Calculated properties

RuCo (space group R-3m, No. 166); GGA-PBEsol (remark: not the ground state); ρ 11.16 g/cm3; mean NN distance 2.545 Å; a 2.581 Å; lattice parameter c 12.38 Å; mean distance d_avg of the 12 nearest atoms from the Co site 2.563 Å
LaNaOS (space group P4/nmm, No. 129); GGA-PBE; arithmetic mean of the Voigt and Reuss shear moduli 25.55 GPa; Hill-averaged Young's modulus 66.74 GPa; elastic constant C11 120.5 GPa; elastic constant C12 30.01 GPa; elastic constant C13 32.94 GPa
ordered In0.5Ga0.5N (space group Pna2_1, No. 33); GGA-PBE; enthalpy of formation -0.1 eV atom⁻¹
CdNb2Se6 (space group P4_2/mnm, No. 136), lattice parameters set to ZnNb2Se6 values; GGA-PBE; mean NN distance 2.529 Å; mean distance d_avg of the 6 nearest atoms from the Cd site 2.704 Å
RuAl2 (space group I4/mmm, No. 139); GGA-PBEsol (remark: without LO-TO splitting); highest optical phonon frequency at Γ 447 cm^-1
ordered Si1.5Ge1.5N4 (space group Pm, No. 6), (010)-plane biaxial strain: +1.5%; GGA-PBE; computed smallest direct gap 2.935 eV
HfZr5N6 (space group P-6m2, No. 187); AM05 (remark: doubtful: it includes the strain energy of another functional's geometry); enthalpy of formation -2.0 eV atom⁻¹
Na2MnGeS4 (space group I-42m), -3.6% biaxial strain in the (110) plane; DFT-LDA; magnetic moment 0.0 μB/atom
ordered AlP0.8As0.2 (space group I-4, No. 82); GW (G0W0@PBE); computed smallest direct gap 2.691 eV
LaSc2SbO6 (space group R32); r²SCAN (remark: doubtful: it includes the strain energy of another functional's geometry); enthalpy of formation -3.1 eV atom⁻¹
ordered CdSe0.25Te0.75 (space group P4/mmm, No. 123); LAK (remark: doubtful: it includes the strain energy of another functional's geometry); enthalpy of formation -0.4 eV atom⁻¹
LiInSn2O6 (space group Pmm2, No. 25), (001)-plane biaxial strain: -1%; GGA-PBEsol; longest O bond length in the first coordination shell 2.282 Å; relative change in the (001) interplanar spacing 0.958 %
rhombohedral Ba2BiTaO6; GGA-PBE; enthalpy of formation -2.6 eV atom⁻¹
Mg2CdCaS4 (space group Cm, No. 8); GGA-PBEsol; enthalpy of formation -1.3 eV atom⁻¹
InB7N8 (space group P-6m2); PBE+D3(BJ) (remark: doubtful); density of electronic states g(E) within roughly 0.4 eV on either side of the Fermi level 0.061 states/eV per atom
Y9Sc2InN12 (space group C2/m), +3% uniaxial strain along [001]; PET-OMat-S (machine-learned potential); cell volume per atom 14 Å³ per atom
InGa3Se3S (space group P3m1, No. 156), (0001)-plane biaxial strain: -2.4%; PBE+D3(BJ); cell volume per atom 24 Å³ per atom
Mn3Ni (space group Pm-3m, No. 221); MACE-MPA-0 (machine-learned potential); lowest Γ-point phonon frequency excluding acoustic modes (imaginary reported as negative) 167.8 cm^-1
NaMgAs (space group P4/nmm, No. 129); GGA-PBEsol; enthalpy of formation -0.6 eV atom⁻¹
CsB2C6 (space group Amm2, No. 38); GGA-PBE; enthalpy of formation -0.1 eV atom⁻¹
MoPAs (space group Cmc2_1, No. 36), +2.4% strain applied along the [100] axis; DFT-LDA; density of electronic states g(E) within roughly 0.2 eV on either side of the Fermi level 0.205 states/eV per atom
Cd2BeS2Se (space group Imm2); GGA-PBE; CBM effective mass 0.16 m_e
Al (space group Fm-3m); PET-OMAD-S (machine-learned potential); incompressibility 81 GPa [experiment: bulk modulus = 70 GPa (typical value)]
AgMnO2 (space group Cmcm, No. 63); MACE-MPA-0 (machine-learned potential); cell volume per atom 13 Å³ per atom
In3PSb2 (space group P3m1, No. 156), lattice parameters set to In3AsSb2 values; GGA-PBEsol; density of electronic states g(E) within roughly 0.2 eV on either side of the Fermi level 0.060 states/eV per atom
Mn6SnGeC2 (space group P4/mmm, No. 123), (001)-plane biaxial strain: -3%; PET-OMat-S (machine-learned potential); cell volume per atom 11 Å³ per atom
cubic perovskite LaCoO3; r²SCAN (remark: doubtful); largest local spin magnetic moment μ_spin 1.427 Bohr magnetons
glaserite-type K3NaSe2O8, -3% strain applied along the [1-100] axis; GGA-PBEsol; computed smallest direct gap 3.839 eV
PbSiO3 (space group Pm-3m, No. 221), ε_biax = +1.6% in the (111) plane, all other strains zero; GGA-PBE (remark: without LO-TO splitting); highest optical phonon frequency at Γ 499 cm^-1
PrBi2O4Cl (space group P4/mmm, No. 123); MACE-MPA-0 (machine-learned potential); cell volume per atom 18 Å³ per atom [experiment: volume = 17.28 Å³/atom (diffraction)]
Pd3NiGe2Si2 (space group Pm, No. 6); MACE-MPA-0 (machine-learned potential); arithmetic mean of the Voigt and Reuss shear moduli 52.92 GPa; Hill-averaged Young's modulus 139.7 GPa; Poisson's ratio νH in the Hill approximation 0.320; isotropic aggregate VP 4.969 km s⁻¹; polycrystalline shear wave velocity 2.559 km s⁻¹; Debye characteristic temperature from elastic data 346.8 K
ordered W0.5Mo0.5S2 (space group P-6m2, No. 187), (0001)-plane biaxial strain: +2%; r2SCAN+rVV10; cell volume per atom 19 Å³ per atom